r2SCAN+rVV10 run on Ba8AgAu3 [R-3m] finished: log moment slope with log volume = -1.87, hydrostatic bulk modulus = 12.0 GPa
DFT-r2SCAN run on Ti3Fe4P4 [Immm] finished: log moment slope with log volume = 8.02, hydrostatic bulk modulus = 159 GPa
DFT-r2SCAN run on Zr3Al2N [P4_132] finished: log moment slope with log volume = 0.06, hydrostatic bulk modulus = 148 GPa
DFT-r2SCAN run on NaYbP2S6 [P-1] finished: log moment slope with log volume = 0.14, hydrostatic bulk modulus = 26.0 GPa
DFT-r2SCAN run on RuO2 [C2/m] finished: log moment slope with log volume = 0.98, hydrostatic bulk modulus = 162 GPa; vs lab value: RuO2 (P42/mnm): bulk modulus = 270 GPa (single crystal, high-pressure single-crystal X-ray diffraction)
r2SCAN+U run on V2O2F3 [P-1] finished: log moment slope with log volume = 0.17, hydrostatic bulk modulus = 113 GPa
DFT-r2SCAN run on BiCu3O6 [Cmmm] finished: log moment slope with log volume = 0.12, hydrostatic bulk modulus = 157 GPa
DFT-r2SCAN run on Y3Co7Ga2 [R-3m] finished: log moment slope with log volume = 1.20, hydrostatic bulk modulus = 119 GPa
DFT-r2SCAN run on ScTiN [Pnma] finished: log moment slope with log volume = 0.03, hydrostatic bulk modulus = 128 GPa
DFT-r2SCAN run on Ba3LaO4 [Pmn2_1] finished: log moment slope with log volume = -0.55, hydrostatic bulk modulus = 52.4 GPa
DFT-r2SCAN run on V5MoRu4 [P4/mmm] finished: log moment slope with log volume = 4.92, hydrostatic bulk modulus = 249 GPa
DFT-r2SCAN run on CoRuGa2 [P4/mmm] finished: log moment slope with log volume = 3.37, hydrostatic bulk modulus = 193 GPa
DFT-r2SCAN run on NaTiSe2 [R-3m] finished: log moment slope with log volume = 0.27, hydrostatic bulk modulus = 51.2 GPa
DFT-r2SCAN run on Li3Sr3Ni4N4 [Immm] finished: log moment slope with log volume = 0.29, hydrostatic bulk modulus = 64.0 GPa
DFT-r2SCAN run on La4Co3C5 [C2/m] finished: log moment slope with log volume = 2.83, hydrostatic bulk modulus = 88.6 GPa
DFT-r2SCAN run on SrTa2F11 [Ibam] finished: log moment slope with log volume = 0.02, hydrostatic bulk modulus = 57.6 GPa
DFT-r2SCAN run on MgTi4Co5 [P4/mmm] finished: log moment slope with log volume = 2.16, hydrostatic bulk modulus = 128 GPa
DFT-r2SCAN run on Ti3PdZn2 [Pmmm] finished: log moment slope with log volume = 1.01, hydrostatic bulk modulus = 128 GPa
DFT-r2SCAN run on LaRh2SbAs [P4/nmm] finished: log moment slope with log volume = 5.71, hydrostatic bulk modulus = 128 GPa
r2SCAN+U run on Cu2Fe3P6TeO24 [P1] finished: log moment slope with log volume = 0.02, hydrostatic bulk modulus = 72.4 GPa
DFT-r2SCAN run on FeNi2ZnN [P4/mmm] finished: log moment slope with log volume = 0.96, hydrostatic bulk modulus = 195 GPa
DFT-r2SCAN run on CaLa2In2 [P4/mbm] finished: log moment slope with log volume = -0.66, hydrostatic bulk modulus = 43.4 GPa
DFT-r2SCAN run on Sc8IrZn2 [C2/m] finished: log moment slope with log volume = 1.13, hydrostatic bulk modulus = 75.2 GPa
DFT-r2SCAN run on Ti4MoAu3 [P4/mmm] finished: log moment slope with log volume = 1.37, hydrostatic bulk modulus = 151 GPa